Computed values

We ran BEEF-vdW on A15 trivanadium silicide (#223) and found that its bulk modulus is 198 GPa. Experimentally, it has a bulk modulus of 171 GPa (300 K).
When SrIn2As2 (P63/mmc) is calculated with optB86b-vdW, the bulk modulus is 47 GPa.
When rock-salt calcium monoselenide (#225) is calculated with vdW-DF-cx, the bulk modulus is 52 GPa. Experimentally, CaSe (Fm-3m) has a bulk modulus of 51 GPa (equation of state).
When ferrous aluminate (#227) is calculated with r2SCAN+rVV10, the bulk modulus is 211 GPa. When it is measured, the bulk modulus is 210.3 GPa (spinel, 298 K, adiabatic, ultrasonic pulse).
We ran r2SCAN+D4 on palladium and found that its bulk modulus is 190 GPa. When it is measured, the bulk modulus is 190 GPa (powder, X-ray diffraction in a diamond anvil cell to 80 GPa).
We ran r2SCAN0 on wulfenite (lead molybdenum oxide) (#88) and found that its bulk modulus is 78 GPa. Experiment gives it a bulk modulus of 71 GPa (from elastic constants).
We ran BEEF-vdW on LaNiO2 (P4/mmm) and found that its bulk modulus is 139 GPa.
We ran r2SCAN0, Reuss's bound, as under hydrostatic pressure on Be4Si2O7(OH)2 (Cmc21) and found that its bulk modulus is 76 GPa. In the lab, Be4Si2O7(OH)2 (Cmc21) shows a bulk modulus of 72 GPa (bertrandite, high-pressure X-ray diffraction).
We ran r2SCAN+D3 on YNi2B2C (I4/mmm) and found that its bulk modulus is 200 GPa. In the lab, it shows a bulk modulus of 180 GPa (body-centred tetragonal borocarbide, single crystal, resonant ultrasound spectroscopy).
When B2 NiAl (Pm-3m) is calculated with HSE06+D3, the bulk modulus is 191 GPa. When NiAl (Pm-3m) is measured, the bulk modulus is 166 GPa.
When otavite (cadmium(II) carbonate) is calculated with BEEF-vdW, the bulk modulus is 84 GPa. In experiments on CdCO3 (R-3c), the bulk modulus is 97 GPa (calcite structure, powder, 300 K, high-pressure energy-dispersive XRD).
When InNbO4 (P2/c) (on the r2SCAN structure) is calculated with RPA, the bulk modulus is 194 GPa. In experiments on it, the bulk modulus is 179 GPa (wolframite).